compound	symmetry	system	theory	remark	result	experiment
NbPd	P4/nmm	-	PBEsol	-	enthalpy of formation -0.29 eV per atom	-
Y2Pt5Si2	P4/mmm	-	rev-vdW-DF2	doubtful	electronic density of states near the Fermi level (within about 0.2 eV) 0.375 states/eV per atom	-
ordered Sr0.25Ca1.75Ni	P1	-	HSE12s	-	electronic density of states near the Fermi level (within about 0.4 eV) 0.587 states/eV per atom	-
Co5Ag3	P3m1	spins ferromagnetic	vdW-DF	-	electronic density of states near the Fermi level (within about 0.2 eV) 0.834 states/eV per atom; spin polarization around the Fermi energy -64.16 %; largest atomic spin magnetic moment 1.669 Bohr magnetons	-
Ga3AlTeSe3	P3m1	+0.5% biaxial strain in the (0001) plane	rev-vdW-DF2	-	E_strain 0.341 meV per atom; mean in-plane stress (negative in compression) 0.494 GPa	-
Y3Sc3AsS5	Cm	-	rVV10	-	electronic density of states near the Fermi level (within about 0.4 eV) 0.481 states/eV per atom	-
MgPt2Al	P4/mmm	-	sX-LDA	-	calculated bandgap 0.00 eV	-
Al5InP2As4	P3m1	+2% uniaxial strain along [1-100], other dimensions held	TM	-	CBM effective mass 0.34 m0	-
HgV2O6	Amm2	-	OFR2	-	V/N 17.7 Å³ per atom	HgV2O6 (Pbca): volume 11.81 Å³/atom (diffraction)
ordered GaP0.5As0.5	R-3m	-	PET-OMat-S+D3(BJ) (machine-learned potential)	-	modulus of rigidity (Hill average) 40.05 GPa; Young's modulus (Voigt–Reuss–Hill average) 100.2 GPa; C11 123.9 GPa; C12 40.07 GPa; C13 30.63 GPa; C33 153.6 GPa	-
FrLiHgS2	I-4m2	-	PET-MAD-S 1.6 (machine-learned potential)	-	C44 15.47 GPa; νH 0.238; longitudinal wave speed cL in a polycrystal 2.910 km s⁻¹; shear sound speed (polycrystalline) 1.707 km s⁻¹; Debye temperature from elastic constants 186.7 K	-
BaPdAuGa	R3m	on the lattice of BaPdCuGa	r2SCAN	-	compression modulus 75 GPa	-
Cu2Co2Al7	C2/m	-	r2SCAN	-	mean Cu-site bond distance (CN = 11) 2.573 angstrom	-
Pb4CdSe2Te3	R3m	on the lattice of Hg4CdSe2Te3	r2SCAN	-	CBM effective mass 0.34 m0	-
ordered Ba0.25Ca0.75O	Cmmm	at 6 GPa	HSE06	-	calculated smallest valence-to-conduction band gap at the same k-point 4.256 eV	-
Co4AgTi5	P4/mmm	-	rev-vdW-DF2	-	electronic density of states near the Fermi level (within about 0.2 eV) 1.218 states/eV per atom; spin polarization around the Fermi energy 12.13 %; largest atomic spin magnetic moment 0.640 Bohr magnetons	-
C18H12	C2/c	-	rVV10	-	CBM effective mass 1.29 m0	-
AgBi2S3Cl	P21/m	-2% biaxial strain in the (001) plane	PET-OMAD-S (machine-learned potential)	-	V/N 22.2 Å³ per atom	unstrained AgBi2S3Cl (P21/m): volume 23.39 Å³/atom (diffraction)
RuPtNi3Al5	P4mm	-	PBEsol	-	calculated bandgap 0.00 eV	-
MgCdPbSnTe4	P2/m	-	MACE-MPA-0 (machine-learned potential)	-	modulus of rigidity (Hill average) 19.21 GPa; Young's modulus (Voigt–Reuss–Hill average) 49.95 GPa; νH 0.300; longitudinal wave speed cL in a polycrystal 3.213 km s⁻¹; shear sound speed (polycrystalline) 1.717 km s⁻¹; Debye temperature from elastic constants 181.8 K	-
RbCaVI2Cl4	C2	spins alternating (110) planes	PBEsol	-	largest atomic spin magnetic moment 1.849 Bohr magnetons; total energy referenced to the ferromagnetically initialised calculation 5.07 meV per V atom	-
Ti4Se6TeS	P1	on the lattice of Mo4Se6TeS	r2SCAN+D3(BJ)-ATM	-	electronic density of states near the Fermi level (within about 0.4 eV) 0.305 states/eV per atom	-
Zr3NiO	Cmcm	-	PBEsol	-	V/N 15.6 Å³ per atom	-
rutile-type ZrO2	-	-	PBEsol	-	relative energy E_rel (reference: Pbcn structure) 22.22 meV per atom	-
Ta2Sn	I4/mmm	-	PET-OMat-S (machine-learned potential)	-	C44 98.37 GPa; νH 0.282; longitudinal wave speed cL in a polycrystal 4.393 km s⁻¹; shear sound speed (polycrystalline) 2.419 km s⁻¹; Debye temperature from elastic constants 299.4 K	-
Ba4SnF10	I4/m	-	PBEsol	-	CBM effective mass 1.19 m0	-
HfInS2	R-3m	-	PBEsol	-	compression modulus 43 GPa	-
Fe8GaC4	I4/m	on the lattice of Fe8GaN4	HSE06	-	total magnetic moment per atom 1.20 μB per atom	-
La3Cu	Imm2	-	PBEsol	-	electronic density of states near the Fermi level (within about 0.2 eV) 1.057 states/eV per atom; average vF 2.678 10⁵ m/s; relative energy E_rel (reference: Pnma structure) 23.73 meV per atom	-
Pb4GeS2Se3	R-3m	-1.5% biaxial strain in the (11-20) plane, other dimensions held	HISS	-	calculated smallest valence-to-conduction band gap at the same k-point 0.704 eV	-
Hf2Ir2Co2InGa	I-4	-	PET-OMat-S (machine-learned potential)	-	compression modulus 165 GPa	-
BaPbTaNbO6	F-43m	-	PBEsol	-	enthalpy of formation -2.53 eV per atom	-